Calculated properties

We ran DFT-PBEsol on Ge<sub>Si</sub> (site 4 of 4) in TiNbSi<sub>4</sub> in Amm2 (5% Ge) and found that its lattice constant a is 3.580 Å, its lattice constant b is 3.532 Å, its lattice constant c is 13.63 Å, its mean distance from the doped site to its 8 nearest neighbours is 2.616 Å and its change in volume per atom is 0.655 %. We ran DFT (r2SCAN) on LiIO3 in P3 and found that its lattice constant a is 5.459 Å and its lattice constant c is 5.103 Å. We ran DFT-PBE on ordered Mg<sub>0.5</sub>Zn<sub>0.5</sub>O in Cm and found that its lattice constant a is 11.92 Å, its lattice constant b is 3.302 Å, its lattice constant c is 7.717 Å and its β of the conventional cell is 104.0 °. When Ru substituting for Ga (site 2 of 4) in In3Ga4AlP8 in Pm (1 in 8) is calculated with DFT-PBE, the lattice constant a is 6.961 Å, the lattice constant b is 4.008 Å, the lattice constant c is 13.21 Å, the mean distance from the doped site to its 4 nearest neighbours is 2.292 Å and the change in volume per atom is -0.685 %. We ran DFT-PBEsol on a sheet of Sn<sub>2</sub>S<sub>2</sub>TeSe and found that its lattice constant a is 3.757 Å, its mean distance to the nearest neighbour is 2.656 Å, its height between the outermost atoms is 3.350 Å, its mean distance from Se to its 3 nearest neighbours is 2.684 Å and its mean distance from Te to its 3 nearest neighbours is 2.903 Å. Experiment gives Li9Al4 (C2/m) a = 18.916, b = 4.504, c = 5.425 Å (298 K, X-ray diffraction, on the paper's own axes). When Li9Al4 in C2/m is calculated with DFT-PBEsol, the lattice constant a is 18.64 Å, the lattice constant b is 4.450 Å, the lattice constant c is 5.376 Å, the density is 1.316 g/cm³, the mean distance to the nearest neighbour is 2.694 Å and the β of the conventional cell is 105.4 °. We ran DFT (r2SCAN) on In<sub>5</sub>Ga<sub>3</sub>P<sub>3</sub>Sb<sub>5</sub> in Pm and found that its lattice constant a is 7.538 Å, its lattice constant b is 4.345 Å, its lattice constant c is 14.44 Å, its density is 5.291 g/cm³, its mean distance to the nearest neighbour is 2.575 Å and its β of the conventional cell is 99.86 °. When SnSi4C3Ge2 in R3m is calculated with DFT-PBE, the lattice constant a is 3.509 Å and the lattice constant c is 44.31 Å. When RuRh in R-3m is calculated with DFT-PBEsol, the lattice constant a is 2.662 Å and the lattice constant c is 13.11 Å. We ran DFT-PBE on Sc9Al9SN17 in P31m and found that its lattice constant a is 5.776 Å and its lattice constant c is 16.12 Å. We ran DFT-PBE on RhCoAl2 in P4/mmm and found that its lattice constant a is 2.941 Å, its lattice constant c is 5.826 Å, its density is 7.112 g/cm³, its mean distance to the nearest neighbour is 2.517 Å and its shortest distance between two atoms is 2.495 Å. When Te<sub>2</sub>Se in P1 is calculated with DFT-PBE, the lattice constant a is 4.468 Å, the lattice constant b is 4.471 Å and the lattice constant c is 5.645 Å.